Simulation summary

| formula | symmetry | case | method | mean atomic volume [Å3/atom] | measured |
|---|---|---|---|---|---|
| trigonal NbMoSi4C6 | P3m1 | - | HSE12s | 11.2 | - |
| CaMgBiI | R-3m | - | r2SCAN+D3(BJ) | 34.1 | - |
| orthorhombic ordered GaP0.25As0.25Sb0.5 | Pmm2 | - | DFT-LDA | 24.2 | - |
| tetragonal KTiF2BrCl | I4/mmm | - | DFT (PBEsol) | 21.6 | - |
| cubic Co2FeAl | Fm-3m | uniaxial [001] strain of -1.2% | SevenNet-l3i5 (machine-learned potential) | 11.6 | - |
| rhombohedral HfS2 | R-3m | external pressure of 0.5 GPa | HSE06+D3 | 22.7 | - |
| hexagonal Mg3Y3PtSi2 | P-62m | - | optB86b-vdW | 21.1 | - |
| tetragonal Ti2Ni2InSb | I-42d | - | vdW-DF3-opt2 | 17.1 | - |
| tetragonal RhPtAl2 | P4/mmm | - | DFT (PBEsol) | 13.7 | - |
| monoclinic MgAuAl4 | C2/m | - | HISS+SOC | 16.9 | - |
| monoclinic Sr6S5Se | C2/m | (001) plane strained biaxially by +0.75% | HSE06 hybrid DFT | 28.3 | - |
| tetragonal Pt4Pd3Si | I4/mmm | - | HSE06 hybrid DFT | 14.6 | - |
| tetragonal MgLaNO | P4/mmm | - | vdW-DF3-opt1 | 15.2 | - |
| cubic Mg2TiSe4 | Fd-3m | external pressure of 1.5 GPa | DFT-LDA | 22.2 | - |
| KYTe2 | P-3m1 | - | r2SCAN meta-GGA | 36.2 | - |
| orthorhombic TiIr | Cmmm | (001) plane strained biaxially by -1.5% | GAM | 14.6 | unstrained TiIr (P4/mmm): volume 15.21 Å³/atom (diffraction) |
| TiMoSi2C4 | P3m1 | at 12 GPa | optB88-vdW | 11.2 | - |
| tetragonal TaRuNiCu | I-4m2 | - | DFT (PBEsol) | 13.2 | - |
| tetragonal Mg2AgInSe4 | I-42m | (100) plane strained biaxially by +0.75% | r2SCAN meta-GGA | 27.3 | - |
| tetragonal HgPbS2 | P-4m2 | - | r2SCAN meta-GGA | 30.6 | - |
| monoclinic ordered Sc0.25In0.25Ga0.5N | Cm | - | HSE06 hybrid DFT | 10.7 | - |
| orthorhombic ordered Sc0.5Ga0.5YN2 | Cmmm | - | r2SCAN meta-GGA | 12.9 | - |
| α-Ga2O3 | R-3c | - | mBEEF | 9.8 | Ga2O3 (C2/m): volume 10.44 Å³/atom (273 K, diffraction) |
| trigonal H2AsPZrO6 | P3m1 | - | MACE-MPA-0+D3(BJ) (machine-learned potential) | 13.0 | - |
| orthorhombic Zr3SiSe | Cmcm | (001) plane strained biaxially by +1.6% | r2SCAN meta-GGA | 21.2 | - |
| cubic ordered Hf0.5Ti0.5Mn2 | F-43m | - | AM05 | 12.8 | - |
| TaNi2Al3 | P4/mmm | - | r2SCAN meta-GGA | 13.3 | - |
| orthorhombic Sc2Cu2Zn | Immm | - | MACE-MPA-0 (machine-learned potential) | 17.1 | - |
| Ga2SiS | I-42d | -1% uniaxial strain along [100] | r2SCAN meta-GGA | 21.4 | - |
| tetragonal Cs2NaTaSe4 | I-42m | - | r2SCAN meta-GGA | 35.6 | - |
| Bi3InS6 | R3m | +4.5% biaxial strain in the (0001) plane | HSE06+D3(BJ) | 24.8 | - |
| monoclinic Ag2ZnGeSeS3 | Cm | - | PET-OMAD-S (machine-learned potential) | 21.6 | - |